Relaxed structures from a DFT study of Mn on Si's site in ZrSiO4 (I41/amd)

They can include metastable forms and reference structures, such as a clean host or a free molecule. Learned potentials proposed many of the starting structures, and made any amorphous part.

A periodic cell (MnO64Si15Zr16, charge +3), relaxed in r2SCAN with forces of up to 0.44 eV/Å left:
96
Lattice="6.6226 -6.6226 5.988 6.6226 6.6226 5.988 -6.6226 -6.6226 5.988" pbc="T T T"
O -1.212 -1.64 2.653
O 1.212 -1.636 2.654
Si 0 -1.639 3.74
Zr 3.449 1.656 3.756
O 3.318 -2.879 4.169
O 3.31 -0.43 4.168
O 0.001 -2.848 4.819
O -0.001 -0.363 4.757
Zr 0 -4.968 5.237
Si 3.311 -1.656 5.241
O 2.097 1.655 5.634
O -4.607 -4.969 5.725
O -2.12 -4.966 5.661
O 2.121 -4.968 5.66
O 4.607 -4.965 5.724
O 4.548 1.656 5.67
O 4.539 -1.66 6.311
O 2.086 -1.649 6.31
Si -3.328 -4.967 6.74
Si 3.329 -4.967 6.739
Zr -0.001 -1.673 6.747
Zr 6.623 -1.518 6.725
Si 3.311 1.655 6.729
Zr 6.624 4.829 6.726
O 0.001 -6.186 7.149
O 0.001 -3.748 7.148
O 6.613 -6.223 7.226
O 6.631 -3.707 7.239
O 6.622 0.462 7.164
O 6.624 2.851 7.166
O -3.324 -6.18 7.826
O 3.327 -6.179 7.826
O -3.33 -3.756 7.828
O 3.327 -3.756 7.827
O 3.311 0.438 7.802
O 3.311 2.872 7.803
Zr -3.3 -8.293 8.23
Zr 3.3 -8.292 8.235
Si 0 -4.967 8.206
Mn 6.623 -4.969 8.234
Zr 3.3 -1.643 8.233
Si 6.623 1.656 8.262
O 5.411 -1.671 8.642
O 7.836 -1.669 8.642
O -1.217 -8.279 8.666
O 1.217 -8.279 8.665
O -1.217 -1.657 8.665
O 1.218 -1.656 8.664
O 5.366 -4.969 9.235
O 7.881 -4.986 9.236
O -1.194 -4.967 9.303
O 1.195 -4.968 9.303
O 5.403 1.654 9.318
O 7.843 1.654 9.319
Si 0 -8.28 9.739
Zr 3.176 -4.967 9.745
Si 0 -1.656 9.737
Si 6.623 -1.673 9.729
Zr 3.331 1.655 9.721
Zr 9.915 1.655 9.718
O 3.304 -9.503 10.157
O 3.314 -7.052 10.156
O 3.315 -2.882 10.156
O 9.93 -2.882 10.156
O 3.306 -0.431 10.157
O 9.942 -0.431 10.158
O 6.625 -2.954 10.74
O -0.001 -9.493 10.835
O 0 -7.042 10.798
O 0 -2.891 10.797
O 6.623 -0.466 10.81
O 0 -0.443 10.833
Zr 0.001 -11.591 11.08
Si 3.312 -8.279 11.228
Zr 0 -4.965 11.229
Si 3.313 -1.656 11.228
Si 9.934 -1.656 11.228
Zr 6.622 -4.969 11.377
O 4.526 -4.967 11.622
O 2.075 -4.967 11.658
O 2.084 -8.282 12.299
O 4.536 -8.274 12.298
O 2.084 -1.652 12.298
O 4.537 -1.663 12.298
O 8.71 -1.663 12.299
O 11.161 -1.654 12.299
Si 3.313 -4.967 12.717
Zr 6.622 -1.638 12.734
O 6.624 -6.187 13.158
O 6.624 -3.747 13.158
O 3.312 -6.184 13.79
O 3.312 -3.751 13.791
Zr 3.324 -8.265 14.221
Si 6.623 -4.968 14.222
O 5.403 -4.967 15.287
O 7.843 -4.967 15.287

A periodic cell (MnO64Si15Zr16, charge +3, atomic moments summing to 1.8 μB), relaxed in r2SCAN with forces of up to 0.28 eV/Å left:
96
Lattice="6.6226 -6.6226 5.988 6.6226 6.6226 5.988 -6.6226 -6.6226 5.988" pbc="T T T"
O -1.215 -1.645 2.661
O 1.215 -1.642 2.661
Si 0 -1.644 3.742
Zr 3.424 1.655 3.748
O 3.317 -2.876 4.169
O 3.312 -0.43 4.169
O 0.001 -2.861 4.817
O -0.001 -0.395 4.788
Zr 0 -4.967 5.239
Si 3.314 -1.654 5.241
O 2.1 1.656 5.643
O -4.574 -4.969 5.694
O -2.107 -4.966 5.663
O 2.108 -4.968 5.662
O 4.575 -4.966 5.693
O 4.546 1.656 5.671
O 2.09 -1.651 6.31
O 4.54 -1.657 6.31
Si -3.324 -4.968 6.737
Si 3.324 -4.967 6.737
Zr 0 -1.664 6.738
Zr 6.623 -1.545 6.731
Si 3.312 1.655 6.733
Zr 6.623 4.855 6.733
O 0 -6.188 7.154
O 6.618 -6.214 7.171
O 0.001 -3.747 7.154
O 6.626 -3.72 7.176
O 6.622 0.456 7.163
O 6.623 2.856 7.165
O -3.321 -6.183 7.819
O 3.323 -6.182 7.818
O -3.324 -3.754 7.82
O 3.322 -3.754 7.819
O 3.312 0.436 7.804
O 3.312 2.874 7.805
Zr -3.308 -8.283 8.231
Zr 3.309 -8.283 8.235
Si 0 -4.967 8.213
Mn 6.623 -4.969 8.234
Zr 3.308 -1.653 8.232
Si 6.623 1.655 8.256
O 5.409 -1.667 8.649
O 7.838 -1.665 8.649
O -1.219 -8.278 8.664
O 1.219 -8.278 8.663
O -1.219 -1.657 8.663
O 1.22 -1.656 8.664
O -1.201 -4.967 9.303
O 1.202 -4.968 9.303
O 5.377 -4.968 9.294
O 7.87 -4.976 9.295
O 5.401 1.654 9.313
O 7.844 1.654 9.314
Si 0.001 -8.277 9.735
Zr 3.201 -4.967 9.737
Si 0 -1.657 9.734
Si 6.623 -1.668 9.731
Zr 3.32 1.656 9.731
Zr 9.925 1.655 9.729
O 3.305 -9.5 10.158
O 3.312 -7.051 10.158
O 3.312 -2.883 10.157
O 9.933 -2.883 10.157
O 3.307 -0.435 10.157
O 9.941 -0.435 10.158
O 0 -9.49 10.824
O 0 -7.044 10.797
O 0 -2.89 10.797
O 6.625 -2.921 10.773
O 6.623 -0.453 10.807
O 0 -0.445 10.825
Zr 0.001 -11.59 11.125
Si 3.31 -8.277 11.228
Zr 0 -4.966 11.226
Si 3.31 -1.658 11.228
Si 9.936 -1.658 11.228
Zr 6.622 -4.969 11.332
O 4.523 -4.966 11.631
O 2.077 -4.967 11.659
O 2.084 -8.279 12.298
O 4.533 -8.275 12.298
O 2.084 -1.655 12.297
O 4.534 -1.662 12.298
O 8.713 -1.662 12.299
O 11.161 -1.656 12.298
Si 3.311 -4.967 12.721
Zr 6.622 -1.647 12.725
O 6.623 -6.187 13.155
O 6.624 -3.747 13.155
O 3.311 -6.186 13.792
O 3.311 -3.748 13.792
Zr 3.316 -8.274 14.221
Si 6.623 -4.968 14.222
O 5.404 -4.967 15.289
O 7.842 -4.967 15.289

A periodic cell (MnO64Si15Zr16, charge +1, atomic moments summing to 1.9 μB), relaxed in r2SCAN with forces of up to 0.26 eV/Å left:
96
Lattice="6.6226 -6.6226 5.988 6.6226 6.6226 5.988 -6.6226 -6.6226 5.988" pbc="T T T"
O -1.215 -1.649 2.663
O 1.215 -1.646 2.664
Si 0 -1.651 3.743
Zr 3.383 1.655 3.751
O 3.313 -2.874 4.167
O 3.317 -0.433 4.169
O 0.001 -2.87 4.814
O -0.001 -0.42 4.807
Zr 0 -4.968 5.239
Si 3.312 -1.655 5.241
O -4.549 -4.968 5.675
O -2.098 -4.966 5.666
O 2.098 -4.968 5.665
O 4.55 -4.966 5.674
O 2.1 1.656 5.661
O 4.542 1.656 5.671
O 2.091 -1.655 6.312
O 4.536 -1.653 6.311
Si -3.317 -4.968 6.737
Si 3.318 -4.967 6.736
Zr -0.001 -1.662 6.736
Zr 6.623 -1.585 6.728
Si 3.315 1.655 6.74
Zr 6.624 4.894 6.729
O 6.621 -6.216 7.114
O 6.625 -3.717 7.12
O 0.001 -6.185 7.158
O 0.001 -3.749 7.158
O 6.623 0.448 7.161
O 6.623 2.863 7.163
O -3.317 -6.184 7.816
O 3.319 -6.183 7.815
O -3.32 -3.752 7.817
O 3.318 -3.753 7.817
O 3.315 0.436 7.81
O 3.316 2.874 7.81
Zr -3.31 -8.282 8.231
Zr 3.311 -8.281 8.236
Si 0.001 -4.967 8.223
Mn 6.623 -4.968 8.234
Zr 3.309 -1.654 8.233
Si 6.623 1.655 8.246
O -1.219 -8.275 8.657
O 1.219 -8.275 8.657
O -1.219 -1.661 8.658
O 1.219 -1.661 8.658
O 5.408 -1.662 8.652
O 7.839 -1.661 8.652
O -1.209 -4.967 9.305
O 1.21 -4.967 9.305
O 5.404 1.654 9.31
O 7.841 1.654 9.311
O 5.374 -4.968 9.352
O 7.873 -4.976 9.352
Si 0.001 -8.275 9.728
Zr 3.241 -4.967 9.741
Si 0 -1.66 9.729
Si 6.623 -1.662 9.731
Zr 3.318 1.656 9.734
Zr 9.927 1.655 9.731
O 3.31 -9.498 10.156
O 3.308 -7.054 10.157
O 3.308 -2.879 10.156
O 9.937 -2.879 10.157
O 3.31 -0.436 10.156
O 9.937 -0.436 10.157
O 0 -9.49 10.805
O 0 -7.047 10.797
O 0 -2.887 10.797
O 6.625 -2.896 10.791
O 0 -0.444 10.806
O 6.623 -0.443 10.803
Zr 0.001 -11.588 11.16
Si 3.311 -8.278 11.228
Zr 0 -4.968 11.226
Si 3.311 -1.657 11.228
Si 9.935 -1.657 11.228
Zr 6.622 -4.969 11.297
O 4.524 -4.967 11.65
O 2.08 -4.967 11.659
O 2.088 -8.275 12.298
O 4.531 -8.278 12.3
O 2.087 -1.659 12.298
O 4.532 -1.658 12.299
O 8.715 -1.658 12.3
O 11.158 -1.66 12.299
Si 3.308 -4.967 12.728
Zr 6.622 -1.649 12.722
O 6.624 -6.188 13.154
O 6.624 -3.746 13.154
O 3.307 -6.186 13.798
O 3.307 -3.749 13.799
Zr 3.315 -8.275 14.22
Si 6.623 -4.968 14.221
O 5.403 -4.967 15.29
O 7.843 -4.967 15.289

A periodic cell (MnO64Si15Zr16, charge -1, atomic moments summing to 3.8 μB), relaxed in r2SCAN with forces of up to 0.27 eV/Å left:
96
Lattice="6.6226 -6.6226 5.988 6.6226 6.6226 5.988 -6.6226 -6.6226 5.988" pbc="T T T"
O -1.201 -1.603 2.648
O 1.233 -1.648 2.688
Si 0.001 -1.645 3.74
Zr 3.285 1.633 3.786
O 3.321 -2.887 4.182
O 3.346 -0.454 4.163
O -0.009 -2.881 4.798
O -0.06 -0.459 4.845
Zr 0 -4.967 5.239
Si 3.309 -1.659 5.241
O 4.509 -5.029 5.634
O -4.509 -4.906 5.635
O -2.086 -4.958 5.683
O 2.087 -4.977 5.682
O 2.104 1.675 5.747
O 4.545 1.652 5.682
O 2.079 -1.647 6.297
O 4.515 -1.622 6.317
Si -3.323 -4.969 6.74
Si 3.324 -4.966 6.74
Zr -0.011 -1.656 6.726
Zr 6.601 -1.684 6.694
Zr 6.646 4.994 6.695
Si 3.341 1.662 6.77
O 6.838 -6.239 6.949
O 6.409 -3.696 6.949
O 0.005 -6.183 7.153
O -0.003 -3.751 7.153
O 6.616 0.432 7.169
O 6.63 2.878 7.17
O -3.319 -6.201 7.792
O 3.364 -6.169 7.831
O -3.364 -3.766 7.832
O 3.32 -3.735 7.792
O 3.338 0.44 7.836
O 3.361 2.89 7.83
Zr -3.313 -8.279 8.231
Zr 3.33 -8.262 8.235
Si 0.001 -4.967 8.234
Mn 6.623 -4.968 8.234
Zr 3.312 -1.658 8.233
Si 6.623 1.655 8.235
O -1.215 -8.252 8.632
O 1.236 -8.228 8.637
O -1.236 -1.706 8.638
O 1.216 -1.682 8.631
O 7.824 -1.709 8.636
O 5.39 -1.663 8.675
O -1.223 -4.975 9.298
O 1.225 -4.961 9.298
O 5.406 1.658 9.314
O 7.839 1.651 9.315
O 7.895 -5.181 9.519
O 5.352 -4.753 9.518
Si 0.008 -8.248 9.697
Si -0.007 -1.686 9.697
Si 6.622 -1.668 9.728
Zr 9.932 1.645 9.74
Zr 3.313 1.666 9.743
Zr 3.341 -4.945 9.775
O 3.33 -9.48 10.144
O 9.916 -0.455 10.144
O 3.318 -7.048 10.168
O 3.278 -2.858 10.15
O 9.928 -2.886 10.167
O 3.303 -0.425 10.171
O 0.02 -9.486 10.719
O -0.02 -0.45 10.721
O -0.003 -7.045 10.787
O 0.003 -2.889 10.786
O 6.685 -2.854 10.833
O 6.633 -0.431 10.786
Zr 0.001 -11.59 11.199
Si 3.307 -8.274 11.228
Zr 0 -4.966 11.227
Si 3.315 -1.653 11.228
Si 9.939 -1.661 11.228
Zr 6.621 -4.969 11.259
O 2.078 -4.964 11.67
O 4.519 -4.987 11.736
O 2.081 -8.286 12.288
O 4.513 -8.298 12.311
O 2.108 -1.691 12.304
O 4.544 -1.664 12.284
O 8.733 -1.638 12.312
O 11.165 -1.65 12.288
Zr 6.633 -1.655 12.713
Si 3.282 -4.975 12.759
O 6.619 -6.201 13.17
O 6.628 -3.733 13.171
O 3.26 -6.204 13.818
O 3.285 -3.753 13.825
Zr 3.296 -8.295 14.22
Si 6.623 -4.968 14.222
O 5.39 -4.971 15.274
O 7.856 -4.964 15.274

A periodic cell (MnO64Si15Zr16, charge -3, atomic moments summing to 2.1 μB), relaxed in r2SCAN with forces of up to 0.28 eV/Å left:
96
Lattice="6.6226 -6.6226 5.988 6.6226 6.6226 5.988 -6.6226 -6.6226 5.988" pbc="T T T"
O -1.193 -1.615 2.648
O 1.233 -1.646 2.701
Si -0.001 -1.642 3.741
Zr 3.246 1.633 3.777
O 3.326 -2.897 4.197
O 3.361 -0.452 4.17
O -0.008 -2.886 4.795
O -0.085 -0.471 4.862
Zr 0.002 -4.966 5.24
Si 3.309 -1.658 5.239
O 4.497 -5.051 5.619
O -4.491 -4.879 5.615
O -2.079 -4.957 5.683
O 2.082 -4.976 5.684
O 4.547 1.651 5.681
O 2.109 1.693 5.77
O 2.071 -1.642 6.282
O 4.514 -1.609 6.311
Si -3.323 -4.966 6.737
Si 3.326 -4.969 6.739
Zr -0.017 -1.663 6.729
Zr 6.601 -1.722 6.702
Zr 6.644 5.029 6.699
Si 3.353 1.668 6.777
O 6.903 -6.248 6.896
O 6.367 -3.691 6.913
O 0.002 -6.178 7.151
O 0 -3.756 7.153
O 6.614 0.432 7.169
O 6.634 2.878 7.169
O -3.32 -6.202 7.776
O 3.353 -6.161 7.832
O -3.357 -3.778 7.833
O 3.32 -3.735 7.779
O 3.343 0.45 7.842
O 3.374 2.886 7.839
Zr -3.313 -8.277 8.236
Zr 3.339 -8.251 8.234
Si 0 -4.967 8.239
Mn 6.594 -4.999 8.234
Zr 3.313 -1.657 8.233
Si 6.624 1.655 8.228
O -1.205 -8.246 8.624
O 1.232 -8.215 8.629
O -1.23 -1.719 8.628
O 1.206 -1.688 8.625
O 7.813 -1.702 8.635
O 5.388 -1.665 8.691
O -1.223 -4.978 9.299
O 1.222 -4.958 9.299
O 5.413 1.656 9.315
O 7.834 1.653 9.316
O 7.899 -5.227 9.555
O 5.342 -4.693 9.57
Si 0.013 -8.237 9.69
Si -0.012 -1.697 9.689
Si 6.624 -1.669 9.73
Zr 9.928 1.638 9.739
Zr 3.319 1.673 9.737
Zr 3.373 -4.946 9.769
O 3.336 -9.479 10.148
O 3.323 -7.042 10.18
O 3.262 -2.858 10.156
O 9.925 -2.892 10.179
O 9.911 -0.453 10.15
O 3.297 -0.414 10.186
O 0.035 -9.481 10.696
O -0.035 -0.453 10.695
O -0.005 -7.044 10.787
O 0.005 -2.892 10.786
O 6.633 -0.425 10.785
O 6.709 -2.837 10.851
Zr 0.003 -11.587 11.229
Si 3.307 -8.274 11.228
Zr -0.001 -4.969 11.229
Zr 6.625 -4.966 11.227
Si 3.314 -1.653 11.227
Si 9.939 -1.661 11.228
O 2.076 -4.961 11.669
O 4.515 -5 11.762
O 2.076 -8.289 12.276
O 4.514 -8.303 12.306
O 2.11 -1.707 12.299
O 4.553 -1.671 12.27
O 8.733 -1.633 12.307
O 11.171 -1.646 12.276
Zr 6.641 -1.649 12.719
Si 3.27 -4.98 12.767
O 6.621 -6.199 13.172
O 6.627 -3.734 13.174
O 3.248 -6.199 13.827
O 3.279 -3.763 13.832
Zr 3.283 -8.307 14.222
Si 6.623 -4.967 14.222
O 5.39 -4.97 15.271
O 7.856 -4.965 15.271

A periodic cell (MnO64Si15Zr16, charge -3, atomic moments summing to 3.9 μB), relaxed in r2SCAN with forces of up to 0.43 eV/Å left:
96
Lattice="6.6226 -6.6226 5.988 6.6226 6.6226 5.988 -6.6226 -6.6226 5.988" pbc="T T T"
O -1.215 -1.627 2.675
O 1.219 -1.63 2.678
Si 0.001 -1.639 3.736
Zr 3.274 1.656 3.802
O 3.315 -2.877 4.181
O 3.333 -0.441 4.179
O 0 -2.874 4.8
O 0 -0.455 4.846
Zr 0 -4.967 5.238
Si 3.313 -1.656 5.241
O -4.511 -4.964 5.633
O 4.513 -4.967 5.634
O -2.093 -4.964 5.679
O 2.094 -4.966 5.679
O 4.551 1.655 5.692
O 2.104 1.656 5.802
O 2.088 -1.655 6.298
O 4.528 -1.636 6.302
Si -3.327 -4.966 6.743
Si 3.328 -4.966 6.743
Zr -0.001 -1.658 6.722
Zr 6.624 -1.696 6.676
Zr 6.623 5.001 6.678
Si 3.356 1.655 6.79
O 6.63 -6.307 6.884
O 6.624 -3.631 6.891
O -0.001 -6.179 7.145
O 0.002 -3.753 7.148
O 6.624 0.438 7.174
O 6.621 2.871 7.176
O -3.338 -6.186 7.8
O 3.339 -6.182 7.804
O -3.338 -3.751 7.805
O 3.337 -3.749 7.803
O 3.37 0.433 7.849
O 3.372 2.875 7.851
Zr -3.326 -8.265 8.231
Zr 3.329 -8.263 8.236
Si 0 -4.967 8.231
Mn 6.618 -4.976 8.234
Zr 3.326 -1.671 8.232
Si 6.623 1.654 8.239
O -1.221 -8.218 8.618
O 1.221 -8.216 8.618
O -1.222 -1.716 8.617
O 1.221 -1.714 8.616
O 5.405 -1.681 8.666
O 7.84 -1.681 8.664
O -1.219 -4.967 9.292
O 1.218 -4.969 9.292
O 5.409 1.65 9.321
O 7.837 1.655 9.321
O 5.284 -4.963 9.583
O 7.96 -4.968 9.58
Si 0.001 -8.233 9.677
Si 0 -1.702 9.676
Si 6.624 -1.671 9.726
Zr 3.315 1.657 9.745
Zr 9.93 1.656 9.744
Zr 3.348 -4.968 9.792
O 3.311 -9.5 10.167
O 3.293 -7.061 10.169
O 3.289 -2.87 10.164
O 9.954 -2.871 10.166
O 3.31 -0.433 10.171
O 9.934 -0.434 10.169
O -0.001 -9.486 10.665
O 0 -0.45 10.664
O -0.001 -7.039 10.777
O 0.001 -2.896 10.774
O 6.626 -2.857 10.834
O 6.626 -0.438 10.79
Zr 0.002 -11.59 11.216
Si 3.311 -8.279 11.228
Zr 0 -4.967 11.225
Zr 6.621 -4.968 11.242
Si 3.311 -1.657 11.228
Si 9.935 -1.657 11.228
O 2.07 -4.966 11.681
O 4.518 -4.965 11.792
O 2.096 -8.261 12.289
O 4.534 -8.28 12.287
O 2.096 -1.68 12.289
O 4.535 -1.66 12.285
O 8.714 -1.658 12.289
O 11.151 -1.676 12.288
Zr 6.623 -1.651 12.713
Si 3.266 -4.967 12.78
O 6.623 -6.205 13.175
O 6.624 -3.731 13.177
O 3.251 -6.19 13.837
O 3.252 -3.748 13.841
Zr 3.297 -8.294 14.22
Si 6.622 -4.968 14.222
O 5.386 -4.969 15.269
O 7.859 -4.969 15.268

A periodic cell (MnO64Si15Zr16, charge -2, atomic moments summing to 4.6 μB), relaxed in r2SCAN with forces of up to 0.16 eV/Å left:
96
Lattice="6.6226 -6.6226 5.988 6.6226 6.6226 5.988 -6.6226 -6.6226 5.988" pbc="T T T"
O -1.224 -1.627 2.675
O 1.227 -1.628 2.676
Si 0.001 -1.642 3.731
Zr 3.278 1.656 3.813
O 3.313 -2.877 4.176
O 3.333 -0.445 4.171
O -0.001 -2.879 4.793
O 0 -0.458 4.841
Zr 0.001 -4.967 5.241
Si 3.312 -1.656 5.239
O -4.508 -4.967 5.638
O 4.509 -4.968 5.639
O -2.088 -4.966 5.686
O 2.088 -4.969 5.687
O 4.552 1.655 5.698
O 2.107 1.654 5.809
O 2.092 -1.655 6.303
O 4.521 -1.636 6.309
Si -3.325 -4.967 6.748
Si 3.325 -4.968 6.749
Zr 0.001 -1.662 6.717
Zr 6.623 -1.689 6.667
Zr 6.622 5 6.665
Si 3.358 1.655 6.797
O 6.625 -6.301 6.888
O 6.623 -3.635 6.89
O -0.001 -6.18 7.144
O 0.002 -3.754 7.144
O 6.624 0.435 7.175
O 6.623 2.876 7.175
O -3.339 -6.194 7.803
O 3.34 -6.193 7.805
O -3.34 -3.743 7.805
O 3.339 -3.741 7.803
O 3.37 0.427 7.853
O 3.371 2.884 7.853
Zr -3.325 -8.264 8.237
Zr 3.326 -8.263 8.232
Si 0 -4.968 8.232
Mn 6.622 -4.97 8.234
Zr 3.326 -1.67 8.235
Si 6.623 1.655 8.235
O -1.228 -8.221 8.614
O 1.229 -8.219 8.615
O -1.228 -1.715 8.615
O 1.228 -1.714 8.614
O 5.396 -1.684 8.664
O 7.848 -1.685 8.663
O -1.22 -4.967 9.293
O 1.219 -4.969 9.293
O 5.411 1.654 9.324
O 7.835 1.657 9.324
O 5.289 -4.966 9.579
O 7.956 -4.968 9.578
Si 0 -8.233 9.671
Si 0 -1.702 9.671
Si 6.623 -1.67 9.719
Zr 3.317 1.656 9.749
Zr 3.343 -4.968 9.8
Zr 9.929 1.654 9.752
O 3.313 -9.498 10.162
O 3.293 -7.069 10.16
O 3.29 -2.866 10.159
O 9.954 -2.866 10.16
O 3.311 -0.435 10.165
O 9.934 -0.436 10.163
O 0 -9.484 10.659
O 0.001 -0.451 10.658
O -0.001 -7.039 10.77
O 0.001 -2.898 10.769
O 6.623 -2.853 10.829
O 6.624 -0.433 10.781
Zr 0 -11.59 11.207
Si 3.312 -8.279 11.228
Zr 0 -4.969 11.229
Zr 6.624 -4.966 11.248
Si 3.312 -1.656 11.227
Si 9.934 -1.656 11.228
O 2.071 -4.966 11.686
O 4.516 -4.967 11.798
O 2.102 -8.26 12.296
O 4.531 -8.279 12.293
O 2.103 -1.678 12.297
O 4.531 -1.658 12.292
O 8.715 -1.656 12.292
O 11.145 -1.676 12.295
Zr 6.625 -1.65 12.706
Si 3.265 -4.968 12.784
O 6.622 -6.207 13.176
O 6.623 -3.728 13.177
O 3.252 -6.196 13.841
O 3.253 -3.74 13.842
Zr 3.296 -8.295 14.223
Si 6.623 -4.967 14.222
O 5.383 -4.968 15.267
O 7.863 -4.967 15.267

A periodic cell (MnO64Si15Zr16, atomic moments summing to 2.8 μB), relaxed in r2SCAN with forces of up to 0.16 eV/Å left:
96
Lattice="6.6226 -6.6226 5.988 6.6226 6.6226 5.988 -6.6226 -6.6226 5.988" pbc="T T T"
O -1.214 -1.626 2.662
O 1.216 -1.626 2.663
Si 0 -1.645 3.741
Zr 3.333 1.655 3.771
O 3.308 -2.87 4.167
O 3.317 -0.434 4.172
O 0 -2.877 4.802
O 0 -0.445 4.834
Zr 0 -4.967 5.238
Si 3.313 -1.655 5.241
O -4.523 -4.967 5.647
O 4.524 -4.968 5.645
O -2.09 -4.967 5.679
O 2.091 -4.968 5.678
O 2.107 1.655 5.711
O 4.546 1.655 5.676
O 2.095 -1.66 6.313
O 4.535 -1.651 6.308
Si -3.323 -4.968 6.739
Si 3.323 -4.967 6.738
Zr -0.001 -1.659 6.729
Zr 6.623 -1.636 6.708
Zr 6.624 4.946 6.71
Si 3.333 1.655 6.758
O 6.623 -6.202 7
O 6.623 -3.732 7.001
O 0.001 -6.185 7.152
O 0.001 -3.749 7.153
O 6.623 0.439 7.169
O 6.623 2.872 7.17
O -3.341 -6.183 7.817
O 3.341 -6.182 7.817
O -3.342 -3.753 7.818
O 3.341 -3.753 7.817
O 3.339 0.432 7.824
O 3.339 2.878 7.824
Zr -3.314 -8.278 8.23
Zr 3.315 -8.277 8.236
Si 0.001 -4.967 8.225
Mn 6.624 -4.967 8.234
Zr 3.314 -1.659 8.233
Si 6.623 1.655 8.244
O -1.223 -8.251 8.644
O 1.223 -8.25 8.644
O -1.223 -1.684 8.644
O 1.224 -1.684 8.644
O 5.408 -1.685 8.651
O 7.838 -1.686 8.65
O -1.217 -4.968 9.298
O 1.219 -4.968 9.298
O 5.403 1.655 9.315
O 7.842 1.655 9.315
O 5.389 -4.968 9.467
O 7.858 -4.97 9.468
Si 0 -8.256 9.71
Si 0 -1.678 9.709
Si 6.623 -1.667 9.729
Zr 3.316 1.656 9.739
Zr 9.929 1.655 9.737
Zr 3.293 -4.967 9.76
O 3.315 -9.494 10.155
O 3.307 -7.055 10.161
O 3.307 -2.878 10.159
O 9.938 -2.878 10.159
O 3.316 -0.441 10.155
O 9.93 -0.441 10.155
O 0 -9.484 10.755
O 0 -7.044 10.793
O 0 -2.89 10.793
O 6.624 -2.869 10.821
O 0 -0.452 10.756
O 6.623 -0.436 10.79
Zr 0.001 -11.59 11.175
Si 3.31 -8.277 11.228
Zr 0 -4.966 11.227
Si 3.311 -1.657 11.228
Si 9.936 -1.657 11.228
Zr 6.621 -4.969 11.283
O 2.077 -4.967 11.663
O 4.516 -4.967 11.7
O 2.088 -8.274 12.295
O 4.527 -8.284 12.301
O 2.088 -1.661 12.295
O 4.528 -1.652 12.3
O 8.719 -1.652 12.302
O 11.157 -1.661 12.296
Si 3.29 -4.967 12.746
Zr 6.622 -1.651 12.716
O 6.623 -6.195 13.165
O 6.624 -3.739 13.165
O 3.283 -6.191 13.811
O 3.284 -3.745 13.812
Zr 3.31 -8.28 14.22
Si 6.623 -4.967 14.222
O 5.395 -4.967 15.279
O 7.851 -4.967 15.279

A periodic cell (MnO64Si15Zr16, charge +2, atomic moments summing to 1 μB), relaxed in r2SCAN with forces of up to 0.37 eV/Å left:
96
Lattice="6.6226 -6.6226 5.988 6.6226 6.6226 5.988 -6.6226 -6.6226 5.988" pbc="T T T"
O -1.213 -1.648 2.656
O 1.213 -1.644 2.656
Si 0 -1.648 3.74
Zr 3.424 1.653 3.749
O 3.316 -2.879 4.167
O 3.314 -0.433 4.167
O 0.002 -2.864 4.814
O -0.001 -0.399 4.786
Zr 0.001 -4.97 5.235
Si 3.313 -1.658 5.239
O 2.1 1.653 5.642
O -4.573 -4.971 5.694
O -2.108 -4.969 5.66
O 2.109 -4.971 5.659
O 4.575 -4.968 5.692
O 4.547 1.653 5.67
O 2.09 -1.654 6.309
O 4.539 -1.66 6.31
Si -3.322 -4.971 6.737
Si 3.323 -4.97 6.736
Zr 0 -1.667 6.738
Zr 6.624 -1.549 6.726
Si 3.312 1.652 6.732
Zr 6.624 4.856 6.727
O 0.001 -3.752 7.15
O 0.001 -6.191 7.151
O 6.618 -6.213 7.162
O 6.628 -3.722 7.177
O 6.622 0.454 7.16
O 6.624 2.853 7.163
O -3.317 -6.185 7.819
O 3.321 -6.184 7.818
O -3.324 -3.758 7.821
O 3.322 -3.758 7.82
O 3.313 0.434 7.803
O 3.314 2.87 7.804
Zr -3.305 -8.291 8.229
Zr 3.306 -8.289 8.234
Si 0.001 -4.971 8.209
Mn 6.624 -4.973 8.232
Zr 3.303 -1.652 8.231
Si 6.623 1.653 8.255
O 5.41 -1.668 8.644
O 7.838 -1.664 8.644
O -1.219 -8.281 8.661
O 1.22 -8.28 8.66
O -1.217 -1.663 8.661
O 1.218 -1.663 8.66
O -1.199 -4.97 9.301
O 1.201 -4.971 9.301
O 5.377 -4.976 9.293
O 7.871 -4.987 9.293
O 7.844 1.65 9.313
O 5.402 1.65 9.312
Si 0.001 -8.283 9.732
Zr 3.203 -4.97 9.738
Si 0.001 -1.66 9.733
Si 6.624 -1.671 9.727
Zr 3.321 1.653 9.726
Zr 9.925 1.653 9.724
O 3.307 -9.503 10.155
O 3.311 -7.055 10.155
O 3.312 -2.885 10.154
O 9.933 -2.885 10.154
O 3.308 -0.438 10.155
O 9.941 -0.437 10.156
O 0 -9.494 10.823
O 0 -7.047 10.794
O 0 -2.894 10.796
O 6.626 -2.926 10.765
O 6.623 -0.459 10.806
O 0 -0.448 10.822
Zr 0.001 -11.595 11.117
Si 3.311 -8.281 11.226
Zr 0 -4.97 11.224
Si 3.311 -1.66 11.226
Si 9.936 -1.66 11.226
Zr 6.622 -4.975 11.335
O 4.524 -4.969 11.63
O 2.077 -4.97 11.657
O 2.085 -8.282 12.297
O 4.534 -8.279 12.297
O 2.085 -1.659 12.296
O 4.534 -1.666 12.296
O 8.713 -1.665 12.297
O 11.161 -1.66 12.297
Si 3.312 -4.97 12.72
Zr 6.622 -1.651 12.728
O 6.624 -6.19 13.154
O 6.624 -3.752 13.152
O 3.31 -6.189 13.791
O 3.309 -3.752 13.792
Zr 3.322 -8.273 14.219
Si 6.623 -4.971 14.221
O 5.404 -4.969 15.288
O 7.843 -4.97 15.287
